Simulation summary

With DFT (PBEsol), we obtain for KAuO2 (Cmcm, orthorhombic) (-1.5% biaxial strain in the (001) plane) a calculated band-gap energy of 1.5 eV.
With DFT (r2SCAN), we obtain for CoZn2 (P-3m1, trigonal) a calculated band-gap energy of 0.0 eV.
With HSE06+D3(BJ), we obtain for 1T-TiS2 (P-3m1, trigonal) (+2.25% shear strain between [11-20] and [1-100]) (remark: doubtful) a calculated band-gap energy of 0.3 eV. When unstrained TiS2 (C6, P-3m1) is measured, the optical gap is 0.7 eV (298 K, Ti1+xS2, x near 0).
With DFT (PBEsol), we obtain for HfAuZn2 (Immm, orthorhombic) a calculated band-gap energy of 0.0 eV.
With DFT (PBEsol), we obtain for Ga3P2As (Pmn2_1, orthorhombic) a calculated band-gap energy of 1.2 eV.
Calculations on TiGeO4 (I-4m2, tetragonal) (-1% biaxial strain in the (001) plane) with hybrid DFT (HSE06) yield a calculated band-gap energy of 4.1 eV.
Calculations on AgPdAu6 (I4/mmm, tetragonal) with HSEsol yield a calculated band-gap energy of 0.0 eV.
Calculations on Mg2Ga3AlO8 (R3m) (-1.5% biaxial strain in the (0001) plane) with DD-r2SCANH yield a calculated band-gap energy of 6.8 eV.
With optB88-vdW, we obtain for KNa2CdH5 (Immm, orthorhombic) a calculated band-gap energy of 1.1 eV.
Calculations on Ba2PtH4 (I4/mmm, tetragonal) with hybrid DFT (HSE06) yield a calculated band-gap energy of 2.3 eV.
Calculations on CV2 (P-3m1, trigonal) (-1.2% uniaxial strain along [11-20]) with MS-B86bl yield a calculated band-gap energy of 0.0 eV. In the lab, unstrained VC0.5 (alloy, orthorhombic, Pbcn) shows a band gap of 0 eV (a metal, no gap).
With hybrid DFT (HSE06), we obtain for Mo4IrPt3 (Amm2, orthorhombic) a calculated band-gap energy of 0.0 eV.
Calculations on MoOBr2Cl2 (P1, triclinic) with HSE06+D3(BJ) yield a calculated band-gap energy of 1.6 eV.
With HISS, we obtain for LiAt (F-43m, cubic) a calculated band-gap energy of 4.4 eV.
With hybrid DFT (HSE06), we obtain for Pb5S4Se (I4/mmm) a calculated band-gap energy of 0.8 eV.
Calculations on Ga4AlP2As3 (R3m, rhombohedral) with hybrid DFT (HSE06) yield a calculated band-gap energy of 1.9 eV.
Calculations on NiCuSb2 (P-3m1, trigonal) (+2% biaxial strain in the (11-20) plane) with SCAN+rVV10 yield a calculated band-gap energy of 0.0 eV.
With SCAN+rVV10, we obtain for FeCo2Ga (Fm-3m) (-1.5% uniaxial strain along [111]) a calculated band-gap energy of 0.0 eV. Experimentally, unstrained FeCo2Ga (Fm-3m) has a band gap of 0 eV (metallic, no gap).
Calculations on WMoGeSi3 (Amm2, orthorhombic) with DFT (r2SCAN) yield a calculated band-gap energy of 0.0 eV.
With HSEsol+SOC, we obtain for Cd2Zn3Se4Te (Imm2, orthorhombic) a calculated band-gap energy of 1.2 eV.
Calculations on Li2CdPbO4 (I-42m) with evGW@r2SCAN yield a calculated band-gap energy of 2.5 eV.
Calculations on H4SnP2F2 (C2/m, monoclinic) (-3% biaxial strain in the (001) plane) with LAK yield a calculated band-gap energy of 2.1 eV.
Calculations on Al6PSb5 (Pmm2) with DFT (r2SCAN) yield a calculated band-gap energy of 1.0 eV.
Calculations on MgCdZn3Te5 (R3m, rhombohedral) with SG4 yield a calculated band-gap energy of 1.1 eV.